r2SCAN+rVV10 with HSE06 band edges predicts that R-3m Ba2NF(01-12) on P-3m1 Nd2O3(0001), fit 4 (remark: 4f levels left out) has a valence-band offset (Ba<sub>2</sub>NF minus Nd<sub>2</sub>O<sub>3</sub>) of 4.45 eV and a conduction-band offset (Ba<sub>2</sub>NF minus Nd<sub>2</sub>O<sub>3</sub>) of 1.02 eV.
HSE06 with r2SCAN's spin-orbit shift predicts that a ZrSSe/MoTe<sub>2</sub> heterobilayer (remark: unreliable, as it has next to no gap) has a calculated band gap of MoTe<sub>2</sub> of 1.37 eV and a calculated band gap of ZrSSe of 1.38 eV.
r2SCAN+rVV10 predicts that BaHBr(001) deposited on BP(100) has a work of separation (WoS) of 0.325 J/m², a d<sub>min</sub> (film–substrate) of 3.48 Å and an interfacial dipole energy of 0.251 eV.
r2SCAN+rVV10 predicts that MgS(100) deposited on Rb<sub>2</sub>PtS<sub>2</sub>(001) has a work of separation (WoS) of 0.258 J/m², a d<sub>min</sub> (film–substrate) of 3.57 Å and an interfacial dipole energy of 0.705 eV.
r2SCAN+rVV10 with HSE06 band edges gives Fm-3m La(100) on R-3c Al2O3(11-23) (remark: this method failed a lab check: a barrier's change between two metals on one substrate) an n-type Schottky barrier height of 3.33 eV and a p-type Schottky barrier height of 4.86 eV.
r2SCAN+rVV10 gives BaHfN<sub>2</sub>(001) deposited on HgCdTe<sub>2</sub>(001) [zincblende (100)] a work of separation (WoS) of 0.598 J/m², a d<sub>min</sub> (film–substrate) of 2.12 Å and an interfacial dipole energy of -1.59 eV.
r2SCAN+rVV10 gives cubic GaN(111)A deposited on YOF(0001) a work of separation (WoS) of 1.16 J/m², a d<sub>min</sub> (film–substrate) of 1.91 Å and an interfacial dipole energy of 1.51 eV.
r2SCAN+rVV10 gives ScPt<sub>3</sub>(110) deposited on CoAl<sub>2</sub>O<sub>4</sub>(110), fit 2 a d<sub>min</sub> (film–substrate) of 1.93 Å and an interfacial dipole energy of -1.36 eV.
r2SCAN+rVV10 with HSE06 band edges gives the BiAlO<sub>3</sub>(11-20)/CdZnTe<sub>2</sub>(100) [zincblende (110)] interface a valence-band offset (BiAlO<sub>3</sub> minus CdZnTe<sub>2</sub>) of -2.64 eV and a conduction-band offset (BiAlO<sub>3</sub> minus CdZnTe<sub>2</sub>) of -0.488 eV.
r2SCAN+rVV10 with HSE06 band edges gives Im-3m Ta(111) on F-43m ZnSe(111)A, fit 2 (remark: this method failed a lab check: a barrier's change between two metals on one substrate) an n-type Schottky barrier height of 0.260 eV and a p-type Schottky barrier height of 2.08 eV.
r2SCAN+rVV10 with HSE06 band edges predicts that NbB(010) on top of GaAs(110) (remark: this method failed a lab check: a barrier's change between two metals on one substrate) has an n-type Schottky barrier height of 0.867 eV and a p-type Schottky barrier height of 0.439 eV.
r2SCAN+rVV10 predicts that Cu<sub>2</sub>HgSiS<sub>4</sub>(110) deposited on AlGaN<sub>2</sub>(010) [wurtzite (10-10)] has a work of separation (WoS) of 0.787 J/m², a d<sub>min</sub> (film–substrate) of 1.98 Å and an interfacial dipole energy of 0.568 eV.
HSE06 with spin–orbit coupling gives the In<sub>0.6875</sub>Al<sub>0.0625</sub>Ga<sub>0.25</sub>As/In<sub>0.5</sub>Al<sub>0.0625</sub>Ga<sub>0.4375</sub>As heterojunction, strained to InP (001) a conduction-band offset (In<sub>0.5</sub>Al<sub>0.0625</sub>Ga<sub>0.4375</sub>As minus In<sub>0.6875</sub>Al<sub>0.0625</sub>Ga<sub>0.25</sub>As) of 0.0904 eV, a valence-band offset (In<sub>0.6875</sub>Al<sub>0.0625</sub>Ga<sub>0.25</sub>As minus In<sub>0.5</sub>Al<sub>0.0625</sub>Ga<sub>0.4375</sub>As) of 0.0717 eV, a calculated band gap of In<sub>0.6875</sub>Al<sub>0.0625</sub>Ga<sub>0.25</sub>As of 0.578 eV and a calculated band gap of In<sub>0.5</sub>Al<sub>0.0625</sub>Ga<sub>0.4375</sub>As of 0.740 eV.
r2SCAN+rVV10 predicts that NiSb(10-10) deposited on hexagonal BN(0001) (remark: this method failed a lab check: work of separation) has a work of separation (WoS) of 0.296 J/m².
r2SCAN+rVV10 gives P21/m Bi2In4S9(100) on F-43m ZnS(110) a work of separation (WoS) of 0.474 J/m², a d<sub>min</sub> (film–substrate) of 2.28 Å and an interfacial dipole energy of -0.499 eV.
r2SCAN+rVV10 with HSE06 band edges gives Pm-3m KHgF3(110) on F-43m InAs(110) a valence-band offset (KHgF<sub>3</sub> minus InAs) of -1.12 eV and a conduction-band offset (KHgF<sub>3</sub> minus InAs) of 0.757 eV.
r2SCAN+rVV10 with HSE06 band edges predicts that the MnTe(0001)/ZnTe(111)B interface has a valence-band offset (MnTe minus ZnTe) of -0.897 eV and a conduction-band offset (MnTe minus ZnTe) of -1.87 eV.
r2SCAN predicts that amorphous La0.6Si0.4O1.46N0.16 on GaN (remark: a learned potential made the glass) has a dielectric layer mass density of 4.96 g/cm³ and an electronic contribution to the insulator's dielectric constant of 3.58.
r2SCAN predicts that Be<sub>4</sub>OS<sub>3</sub> [Pmn2<sub>1</sub>, #31] has a net spin moment of 0.0 μB/atom.
r2SCAN+rVV10 predicts that TaSi<sub>2</sub>(0001) deposited on Ta<sub>2</sub>B(001) has a work of separation (WoS) of 4.69 J/m², a d<sub>min</sub> (film–substrate) of 2.11 Å and a contact potential of -0.939 eV.
r2SCAN+rVV10 with HSE06 band edges predicts that F-43m InP(110) on I-42d CdGeAs2(110) has a valence-band offset (InP minus CdGeAs<sub>2</sub>) of -0.480 eV and a conduction-band offset (InP minus CdGeAs<sub>2</sub>) of 0.448 eV.
Experimentally, Sr2YNbO6 (P21/c) has a volume of 14.05 Å³/atom (293 K, diffraction). r2SCAN predicts that Sr2YNbO6 [P21/c] has a volume per atom of 14 Å^3/atom.
r2SCAN+rVV10 gives the Sb(0001)/YAlO<sub>3</sub>(001) (orthorhombic perovskite type) interface an equilibrium interfacial distance d<sub>0</sub> of 2.61 Å.
r2SCAN+rVV10 with HSE06 band edges gives the MoSSe monolayer (S side down)/Cr(110) interface (remark: the sheet didn't stay whole; this method failed a lab check: a barrier's change between two contacts, against spectra) an n-type Schottky barrier height of 0.740 eV and a p-type Schottky barrier height of 1.21 eV.